We ran rev-vdW-DF2 on Ga₃Ag₃S₃Te₂Se (space group P31m) (on the lattice of In3Ga3S3Te2Se) and found that its calculated band gap Eg is 0.00 eV. When Hf₂N₂Se (space group C2/m) is calculated with HSE06 hybrid DFT, the V/N is 15.0 Å³ per atom. We ran LAK on Ni2B (space group I4/mcm) (-2% biaxial strain in the (001) plane) and found that its density of states within about 0.2 eV of the Fermi energy is 0.534 states/eV per atom. When the Ta-Cu compound TaCu₃ (space group Pm3̄m) is calculated with HSE06 hybrid DFT, the density of states within about 0.2 eV of the Fermi energy is 0.916 states/eV per atom, the mean Fermi speed is 2.971 10⁵ m/s, the C11 is 121.1 GPa, the C12 is 172.2 GPa and the C44 is 58.70 GPa. We ran PET-MAD-S 1.6 (machine-learned potential) on RbLiGeF6 (space group P312) and found that its C44 is 15.92 GPa, its νH is 0.292, its longitudinal wave velocity of the polycrystalline aggregate is 3.916 km s⁻¹, its aggregate shear-wave velocity VS is 2.122 km s⁻¹ and its θD from elastic constants is 283.5 K. We ran HSE06 hybrid DFT on magnesium titanium fluoride (MgTiF₆) (space group Fm3̄m) and found that its E_f is -3.68 eV atom⁻¹. In experiments on ZrO2 (Pbca), a = 10.086, b = 5.261, c = 5.091 Å (powder, time-of-flight neutron diffraction, on the paper's own axes). In experiments on ZrO2 (baddeleyite, P21/c), the density is 5.82 g/cm³ (measured specific gravity, natural mineral). We ran r2SCAN meta-GGA on zirconium oxide (ZrO₂) (space group Pbca) and found that its mass per unit volume is 5.109 g/cm^3, its mean nearest-neighbour distance is 2.057 Å, its lattice parameter a is 5.553 Å, its b is 9.986 Å, its c-axis lattice parameter is 5.779 Å and its average of the 6 shortest interatomic distances from the Zr site is 2.105 Å. We ran mBEEF on YScS2 (space group P4/mmm) and found that its density of states within about 0.4 eV of the Fermi energy is 0.524 states/eV per atom and its enthalpy of mixing ΔH_mix from the Fm3̄m end members ScS and YS is 31.80 meV atom⁻¹. When potassium sodium vanadium oxide (KNa₂VO₄) (space group I4̄2m) is calculated with LDA+U, the VRH shear modulus G is 20.40 GPa, the E_VRH is 54.23 GPa, the C11 is 120.4 GPa, the C12 is 29.52 GPa and the C13 is 39.03 GPa. When LaSc2NS2 (space group P-3m1) is calculated with DFT (PBEsol), the lowest optical phonon frequency at Γ (imaginary shown as negative) is 108.6 cm^-1. We ran HISS on cesium potassium indium oxide (CsKIn₂O₂) (space group Cm) (+1.2% shear strain between [001] and [010]) and found that its calculated band gap Eg is 1.41 eV. When cadmium platinum tin oxide (CdPtSn₂O₆) (space group Cmmm) is calculated with r2SCAN meta-GGA, the maximum first-shell bond length around oxygen is 2.348 Å. When ordered Ge₀.₃₇₅Si₀.₆₂₅ (space group R3m) is calculated with HSE06 hybrid DFT, the E_f is 0.02 eV atom⁻¹. When AlAgSe2 (I-42d) at ambient pressure is measured, a = 5.968 Å. When AlAgSe2 (chalcopyrite, I-42d) at ambient pressure is measured, the density is 5.07 g/cm³ (X-ray). When chalcopyrite AlAgSe₂ (at 2 GPa) is calculated with r2SCAN meta-GGA, the lattice parameter a is 5.951 Å, the c-axis lattice parameter is 10.77 Å, the mass per unit volume is 5.096 g/cm^3, the mean nearest-neighbour distance is 2.441 Å, the shortest center-to-vertex distance in the Se coordination polyhedron is 2.377 Å and the maximum first-shell bond length around selenium is 2.632 Å. We ran r2SCAN meta-GGA on Ga₂MgSiN₄ (space group I4̄2m) (at 3 GPa) (remark: without LO-TO splitting) and found that its top zone-centre optical mode is 822 cm^-1. We ran DFT (PBEsol) on sodium lithium palladium oxide (NaLiPd₃O₄) (space group Imm2) and found that its compression modulus is 88 GPa.